Calculations on SrPd3B2 [P6/mmm] with DFT (r2SCAN) yield a lowest plasma frequency of any direction of 3.28 eV, a highest plasma frequency of any direction of 6.24 eV, a root-mean-square Fermi velocity of 4.39 10⁵ m/s, a resistivity times mean free path of 14.0 10⁻¹⁶ Ω m², a resistivity times mean free path, along the best axis of 9.7 10⁻¹⁶ Ω m² and a resistivity times mean free path, along the worst axis of 17.9 10⁻¹⁶ Ω m².
With DFT (r2SCAN), we obtain for scandium oxybromide [Pmmn] an energy of formation of -3.06 eV per atom.
Calculations on RbBr3 [P4/mmm] with r2SCAN+rVV10 yield an energy of formation of -0.99 eV per atom. As measured, RbBr3 (Pnma) has a formation enthalpy of -100 kcal/mol (298 K).
Calculations on Ba2CuPdF2 [R3m] with phonons alone in PBEsol, at 300 K yield a mean free path of electrons at 300 K of 16.6 nm.
With r2SCAN+rVV10, we obtain for Li2WO3(TeO3) [R3] a volume of 11.6 Å³ per atom. Experiment gives Li2WO3(TeO3) (P21/c) a volume of 12.21 Å³/atom (293 K, diffraction).
With r2SCAN+rVV10, we obtain for AlAsSe3 [Cmc21] a hole mass in the heaviest direction of 3.28 mₑ, a holes' distance to the next band at their edge of 0.78 eV, an electrons' least distance to the next band, among the states near their edge of 0.04 eV, a holes' least distance to the next band, among the states near their edge of 0.45 eV, a distance from the electrons' edge to the other spin's of 0.00 eV and a distance from the holes' edge to the other spin's of 0.00 eV.
With r2SCAN+rVV10, we obtain for beryllium azide [P4_2/m] (remark: without LO-TO splitting) a top optical phonon of 2310 cm⁻¹.
Calculations on yttrium oxytungstate [P2_12_12_1] with DFT (r2SCAN) yield a net moment of 0.00 μB per atom.